HSE06 gives AgScSrSe₃ (space group Cmcm) a median photon energy of the optical transitions of 5.463 eV. PBEsol gives a (0001) film of NbCo3 (about 14 Å thick) a net magnetic moment μ of 0.29 μ_B/atom. HSE03 gives a (100)-oriented MgCs₂I₄ surface (space group I4/mmm) (d_slab = 14.5 Å) a calculated E_g^dir of 3.458 eV. PET-OMAD-S (machine-learned potential) gives a (001)-oriented SrBaGe₃ surface (space group Cmcm) (d_slab = 10.5 Å) a γ_surf of 0.51 J/m². optB88-vdW gives a neutral Sb vacancy in In4P3Sb (space group R3m) (32-atom cell) a calculated energy separation between the highest filled and lowest empty states of 0.000 eV. HSE06 predicts that Ag₂PrLaO₅ (space group Cm) has a net magnetic moment μ of 0.17 μ_B/atom. r²SCAN gives ordered Sr₂ZnSb₁.₅P₀.₅ (space group Cm) a formation enthalpy of -1.02 eV atom⁻¹. MVS gives MoNb₂Ta₅C₈ (space group C2/m) a density of states N(E) averaged over approximately E_F ± 0.4 eV of 0.312 states/eV per atom. r²SCAN predicts that Al6As5Se (space group C2/m) has a density of states N(E) averaged over approximately E_F ± 0.4 eV of 0.214 states/eV per atom, a modulus of rigidity (Hill average) of 60.33 GPa, a VRH Young's modulus of 147.9 GPa, a largest normal-mode wavenumber at the simulation cell's Brillouin-zone center of 365.5 cm^-1, a Poisson's ratio (Hill) of 0.226 and a polycrystalline P-wave velocity of 6.057 km s⁻¹. r²SCAN predicts that the (010) surface of Sc2MnRh3 (space group Cmmm) (13.1 Å film) (remark: doubtful: it includes the strain energy of another functional's geometry) has a γ_surf of 1.88 J/m². PBEsol gives GdMn2Si2 (space group I4/mmm) a lattice parameter a of 3.855 Å, a c lattice constant of 10.27 Å, a crystallographic density D_x of 7.035 g/cm^3, a ⟨d_NN⟩ of 2.469 Å and a shortest interatomic contact of 2.337 Å. As measured, it has a = 3.948, c = 10.468 Å (powder X-ray diffraction). HSE06 gives a neutral missing zirconium atom (v_{Zr}) (site 2 of 3) in Zr₅C₃N₂ (space group R3̄m) (40-atom supercell) a density of states N(E) averaged over approximately E_F ± 0.4 eV of 0.130 states/eV per atom. PBEsol predicts that Ru substituting for Fe in Nb2Fe3Co (space group R-3m) (1 in 12) has an energy of substitution of 0.21 eV. r²SCAN+D3(BJ) predicts that a neutral O vacancy in Y4In2O (space group I4/mmm) (35-atom cell) has a density of states N(E) averaged over approximately E_F ± 0.4 eV of 0.460 states/eV per atom. MACE-MPA-0+D3(BJ) (machine-learned potential) gives AgGaP2S6 (space group C2) an incompressibility of 35 GPa. r²SCAN+rVV10 predicts that a (101)-oriented CoNb₂ surface (space group I4/mcm) (d_slab = 5.7 Å) has a γ_surf of 3.01 J/m².